Simulation summary

Calculations on monoclinic ZrPtS₄ (#13) with optB88-vdW yield a calculated energy band gap of 0.90 eV.
Calculations on rock-salt HfN (Fm-3m) (on the lattice of ScN) with TPSS yield a DOS near E_F (about ±0.2 eV) of 0.304 states/eV per atom and a mean Fermi velocity ⟨v_F⟩ of 10.86 10⁵ m/s.
Calculations on trigonal Ag₈Cu₇Al (#156) (+0.75% uniaxial strain along [11-20]) with EAM (force field) yield an energy difference ΔE with respect to the unstrained lattice of 0.233 meV per atom and a uniaxial normal stress (compression negative) of 0.648 GPa.
Calculations on huanzalaite (magnesium tungstate) (-0.8% biaxial strain in the (100) plane) with DFT-PBEsol yield an energy difference ΔE with respect to the unstrained lattice of 1.247 meV per atom and an avg. in-plane stress (+ = tension) of -2.025 GPa.
Calculations on cubic gallium antimonide (GaSb) (#216) (on the lattice of InSb) with DFT-PBEsol yield an incompressibility of 17 GPa. As measured, unstrained GaSb (zincblende, F-43m) has a bulk modulus of 57 GPa.
Calculations on rhombohedral Hg₂PBr (#160) with TPSS yield a calculated energy band gap of 0.00 eV.
Calculations on orthorhombic Gd₂Ru₃Rh₂B₄ (#55) with PBE+U yield a largest single-site spin moment (m_max) of 6.890 μB.
With DFT-PBEsol, we obtain for NaLi3H8N4 (I-4) a cell length a of 4.960 Å, a cell length c of 11.47 Å, a mass density of 1.270 g/cc and a mean nearest-neighbour (NN) spacing of 1.315 Å. Experimentally, it has a = 5.072, c = 11.478 Å (X-ray diffraction).
Calculations on tetragonal SnGeS₂ (#123) with DFT-PBEsol yield a heat of formation of -0.34 eV per atom.
With HSE03, we obtain for tetragonal HfSiS (#129) (at 6 GPa) a calculated energy band gap of 0.00 eV. As measured, HfSiS (PbFCl-type tetragonal, P4/nmm) at ambient pressure has a band gap of 0 eV (metallic, no gap).
Calculations on cubic ZrScAuGa (#216) with PET-OMat-S (machine-learned potential) yield a heat of formation of -0.56 eV per atom.
Calculations on alpha-tin with DFT-PBE yield a volume of 36.6 A^3/atom. Measurements on it find a volume of 34.19 Å³/atom (diffraction).